{"compound": "Au4Ag4Cd", "space_group": "I4/mmm", "method": "MACE-MPA-0 (machine-learned potential)", "average volume per atom [Å3/atom]": 18}
{"compound": "Ti3Ag3Au", "space_group": "Cmmm", "method": "MS-B86bl", "electronic density of states near the Fermi level (within about 0.4 eV) [states/eV per atom]": 0.520, "near-E_F spin polarization [%]": 9.23, "largest single-site spin moment (m_max) [μB]": 0.621}
{"compound": "TaCu4Al3", "space_group": "P4/mmm", "method": "HSE06 hybrid DFT", "bulk modulus [GPa]": 140}
{"compound": "TaPd2Au", "space_group": "I4/mmm", "system": "using the TaPd2Cu cell parameters", "method": "HSE06 hybrid DFT", "bulk modulus [GPa]": 325}
{"compound": "Pb2FeNbO6", "space_group": "Fm-3m", "system": "uniaxially strained by +2.4% along [110]", "method": "PET-OMat-S (machine-learned potential)", "remark": "not the ground state", "average volume per atom [Å3/atom]": 13}
{"compound": "Chevrel-phase UMo6S8", "system": "+3% (10-10) biaxial strain", "method": "PBEsol+SOC", "magnetic moment per atom [μB per atom]": 0.1}
{"compound": "CrCu4", "space_group": "I4/m", "method": "SevenNet-l3i5 (machine-learned potential)", "bulk modulus [GPa]": 130}
{"compound": "Li2HgSiSSe3", "space_group": "Cm", "system": "Cm ordered phase, 50% dissimilar pairs", "method": "PBE0", "remark": "doubtful: it includes the strain energy of another functional's geometry", "energy relative to the Cm ordering with 67% unlike pairs [meV atom⁻¹]": -0.166}
{"compound": "K2CdSiTe4", "space_group": "I-42m", "system": "I-42m ordered phase, 33% dissimilar pairs", "method": "r2SCAN meta-GGA", "energy relative to the I-42m ordering with 100% unlike pairs [meV atom⁻¹]": 80.38}
{"compound": "PdCu", "space_group": "R-3m", "system": "under an applied pressure of 9 GPa", "method": "r2SCAN meta-GGA", "cell length a [Å]": 2.666, "cell length c [Å]": 12.48, "ρ_calc [g/cm³]": 11.02, "average nearest-neighbor distance [Å]": 2.588, "minimum first-shell coordination distance d_min of Pd [Å]": 2.588, "largest Pd–ligand distance in the first coordination shell [Å]": 2.666}
{"compound": "Mg2AlBiO6", "space_group": "R3", "system": "+1.6% (0001) biaxial strain", "method": "HSE06 hybrid DFT", "calculated smallest direct gap [eV]": 3.216, "strain energy E_s [meV atom⁻¹]": 5.905, "⟨σ_∥⟩ (tension positive) [GPa]": 5.786}
{"compound": "ordered In0.5Ga1.5NAs", "space_group": "P3m1", "method": "PET-OMAD-S (machine-learned potential)", "lowest ω_opt(Γ) (< 0 if imaginary) [cm^-1]": 43.61}
{"compound": "ordered Sn0.5Ge0.5Se", "space_group": "Pm", "system": "uniaxially strained by +1.5% along [010]", "method": "r²SCAN+rVV10", "average volume per atom [Å3/atom]": 26}
{"compound": "V2FeIr9", "space_group": "P4/mmm", "method": "HSE06 hybrid DFT", "remark": "not the ground state", "magnetic moment per atom [μB per atom]": 0.4}
{"compound": "Mo4V5CrCo2", "space_group": "C2/m", "method": "r2SCAN meta-GGA", "Debye characteristic temperature from elastic data [K]": 431.0}
{"compound": "SrLaAgZn", "space_group": "Pm", "system": "Pm ordered phase, 50% dissimilar pairs", "method": "PET-MAD-S 1.6 (machine-learned potential)", "average volume per atom [Å3/atom]": 29}
{"compound": "BaLi4Sb2", "space_group": "R-3m", "method": "MACE-MPA-0 (machine-learned potential)", "G_H [GPa]": 20.91, "Hill-averaged Young's modulus [GPa]": 50.18, "Poisson's ratio (Hill)": 0.200, "longitudinal wave speed c_L in a polycrystal [km/s]": 3.754, "speed of sound (shear waves, polycrystal) [km/s]": 2.299, "Debye characteristic temperature from elastic data [K]": 260.2}
{"compound": "ordered Sn0.25Ge0.75S0.5Te0.25Se0.25", "space_group": "Cm", "system": "under an applied pressure of 0.5 GPa", "method": "GGA-PBEsol", "largest Se–ligand distance in the first coordination shell [Å]": 2.997, "relative volume variation [%]": -1.065}
{"compound": "ordered SnSe0.5Te0.5", "system": "2D slab, strained -1.2% along both in-plane axes", "method": "r2SCAN meta-GGA", "strain energy E_s [meV atom⁻¹]": 2.471, "mean in-plane 2D stress (positive = tensile) [N/m]": -1.306}
{"compound": "L12 Fe3Ge", "system": "+3% (001) biaxial strain", "method": "DFT-LDA", "electronic density of states near the Fermi level (within about 0.2 eV) [states/eV per atom]": 0.935, "avg. Fermi velocity v_F [10⁵ m/s]": 2.174, "near-E_F spin polarization [%]": -62.17, "largest single-site spin moment (m_max) [μB]": 2.273, "lab value": "unstrained Fe3Ge (Pm-3m): ordered moment = 2.2 μB (for Fe, by magnetisation measurements)"}
{"compound": "HfSc2PdCu2Zn3", "space_group": "Amm2", "system": "+1.5% (001) biaxial strain", "method": "r2SCAN meta-GGA", "largest Sc–ligand distance in the first coordination shell [Å]": 3.452, "(001) out-of-plane strain [%]": -1.842}
{"compound": "Ca2N2Br", "space_group": "C2/c", "method": "LAK", "remark": "doubtful: the average over energy may be far from the value at the Fermi level itself, and can even change the other way", "electronic density of states near the Fermi level (within about 0.2 eV) [states/eV per atom]": 0.323}
{"compound": "Bi2Se3", "space_group": "C2/m", "system": "at 3 GPa", "method": "HSE06+D3", "largest Bi–ligand distance in the first coordination shell [Å]": 3.036, "relative volume variation [%]": -11.06}
{"compound": "magnesium germanium nitride", "space_group": "R-3m", "method": "HSE06 hybrid DFT", "remark": "without LO-TO splitting", "highest phonon wavenumber at q = 0 (without LO–TO splitting) [cm^-1]": 716}
{"compound": "MoPt", "space_group": "Pmma", "system": "uniaxially strained by +0.5% along [100]", "method": "MEAM (force field)", "strain energy E_s [meV atom⁻¹]": 0.403, "uniaxial stress σ (positive in tension) [GPa]": 1.742}
{"compound": "CrMoO6", "space_group": "P4/mmm", "method": "WC", "remark": "doubtful: it includes the strain energy of another functional's geometry", "formation energy [eV/atom]": -1.6}
{"compound": "CaSn2Te3", "space_group": "Immm", "method": "GGA-PBEsol", "lowest ω_opt(Γ) (< 0 if imaginary) [cm^-1]": 46.42}
{"compound": "PdTi2Te4", "space_group": "C2/m", "method": "rMS-RPBEl", "electronic density of states near the Fermi level (within about 0.2 eV) [states/eV per atom]": 0.686}
{"compound": "Ta4Fe5Ge", "space_group": "P4/mmm", "method": "MACE-MPA-0 (machine-learned potential)", "average volume per atom [Å3/atom]": 14}
{"compound": "ordered InAs0.2Sb0.8", "space_group": "R-3m", "system": "under an applied pressure of 4 GPa", "method": "r2SCAN meta-GGA", "electronic density of states near the Fermi level (within about 0.2 eV) [states/eV per atom]": 0.564}
{"compound": "Hf5Ti3Mo6", "space_group": "Pm", "method": "BEEF-vdW", "electronic density of states near the Fermi level (within about 0.4 eV) [states/eV per atom]": 1.316}
{"compound": "Cr3Ru7", "space_group": "C2/m", "method": "r2SCAN meta-GGA", "formation energy [eV/atom]": 0.2}